DFT results

Crystal	Symmetry	Theory	Incompressibility [GPa]	lab value
Ce4 Mn4 O11	Pm, monoclinic	r²SCAN+U	121	-
Br2 Ca6 H1 N3	P-3m1, trigonal	r2SCAN meta-GGA	59	-
C3 Ca2 Mn2	C2/m, monoclinic	r2SCAN meta-GGA	101	-
ZrV3O9	P21	r²SCAN+U	69	-
Fe3Ge	Pm-3m	r2SCAN meta-GGA	167	-
As2 Cu3 K2 Rb1	R-3m, rhombohedral	r2SCAN meta-GGA	27	-
Al1 K3 Sb2	Ibam, orthorhombic	r2SCAN meta-GGA	16	-
B2 Cr2 Ir1	Pnnm, orthorhombic	r2SCAN meta-GGA	216	-
ZrCoGe2	P4/nmm	r2SCAN meta-GGA	118	-
Mg2BeN2	I4/mmm	r2SCAN meta-GGA	127	-
B1 Ge3 Hf5	P6_3/mcm, hexagonal	r2SCAN meta-GGA	148	-
Fe8N	I4/mmm	r2SCAN meta-GGA	191	-
Ag4 Hf1 Te4	I-42m, tetragonal	r2SCAN meta-GGA	38	-
S3 Tl1 Y4	P6_3/mmc, hexagonal	r2SCAN meta-GGA	84	-
half-Heusler YNiSb	-	r2SCAN meta-GGA	98	-
Co1 H6 La2	Fm-3m, cubic	r2SCAN meta-GGA	78	-
BiCu3Ni4O12	Im-3	r2SCAN meta-GGA	220	-
Be2TeSe	R3m	r2SCAN meta-GGA	67	-
YAgHg2F8	I4/mmm	r2SCAN meta-GGA	97	-
Ge2 O6 Sn1	P4_2/mnm, tetragonal	r2SCAN meta-GGA	234	-
Fe1 Mn5	Cmmm, orthorhombic	r2SCAN meta-GGA	81	-
Ag1 Cs5 O2 Te1	P4/mmm, tetragonal	r2SCAN meta-GGA	19	-
Sr2CeTaO6	C2/m	r²SCAN+U	137	-
As1 In1 Te1 Zn1	R3m, rhombohedral	r²SCAN+rVV10	56	-
Ca1 N4 Th3	Pm-3m, cubic	r2SCAN meta-GGA	170	-
Cu6 Mg1 O8	Fm-3m, cubic	r2SCAN meta-GGA	148	-
WFe2	P63/mmc	r2SCAN meta-GGA	228	-
RaMn2As2	I4/mmm	r2SCAN meta-GGA	49	-
Au3 Rb3 Sb2	R-3m, rhombohedral	r²SCAN+rVV10	22	-
barite-type barium tetrafluoroberyllate	-	r²SCAN+rVV10	65	-
alpha-manganese sulfide	Fm-3m, cubic	r2SCAN meta-GGA	84	bulk modulus = 74 GPa (powder, X-ray diffraction in a diamond anvil cell)
Ni(NH3)2C2O4	C2/c, monoclinic	r²SCAN+rVV10	28	-